Computed values

r²SCAN+rVV10 predicts that InSbS [C2/m] has a calculated density of 5.05 g cm⁻³, an energy relative to the most stable decomposition products of 57 meV atom⁻¹ and a cohesive energy of 3.27 eV/atom.

r²SCAN+rVV10 gives ordered In0.875Ga0.125P [F-43m] a calculated density of 4.70 g cm⁻³, an energy relative to the most stable decomposition products of 14 meV atom⁻¹ and a cohesive energy of 3.48 eV/atom.

DD-RSH-CAM with spin-orbit coupling predicts that Ag2SiO3 [P212121] has a calculated difference between the lowest direct and fundamental band gaps (E_dir − Eg) in DD-RSH-CAM of 0.00 eV.

r²SCAN+rVV10 gives Ba2Ca2Bi3 [Fdd2] a mean atomic volume of 37.0 Å³ per atom.

the study of adsorption in HSE06+D4 (starting from r²SCAN's structures) gives the (100) surface of ScTi2N [Cmmm] an O adsorption energy (HSE06+D4) of -3.46 eV.

r²SCAN gives Ba2PdCu [R3m] a total magnetic moment per atom of 0.00 μB per atom.

r²SCAN predicts that the (111) facet of TiReB [Cmcm] has a workfunction of 4.64 eV.

r²SCAN predicts that HfTa3Ga2 [Fmm2] has a lowest antisite pair formation energy of -0.07 eV.

r²SCAN predicts that Ga2Te5 [C2/m] has a calculated band gap of 0.94 eV. As measured, Ga2Te5 (I4/m) has a smallest direct gap of 1.36 eV (film, optical absorption corrected for scattering).

r²SCAN+rVV10 gives ordered CdTe0.75Se0.25 [Pmm2] a calculated density of 5.74 g cm⁻³, an energy relative to the most stable decomposition products of 8 meV atom⁻¹ and a cohesive energy of 2.50 eV/atom.

HSE06 predicts that chalcopyrite Ga0.5Al0.5As has a calculated band gap of 2.08 eV.

r²SCAN predicts that Ga4SnSb2Se [I-42m] has a calculated density of 5.36 g cm⁻³, an energy relative to the most stable decomposition products of 44 meV atom⁻¹ and a cohesive energy of 3.03 eV/atom.

r²SCAN gives KTbGeS4 [P2_1] a mean atomic volume of 25.7 Å³ per atom. In the lab, it shows a volume of 25.19 Å³/atom (298 K, diffraction).

r²SCAN gives CuGe2Sb3 [Cc] a mean atomic volume of 27.7 Å³ per atom.

r²SCAN gives MgHf5N6 [C2/m] a modulus of rigidity of 180 GPa and an E-modulus of 440 GPa.

r²SCAN gives La5C2Br9 [P-1] a calculated band gap of 1.80 eV.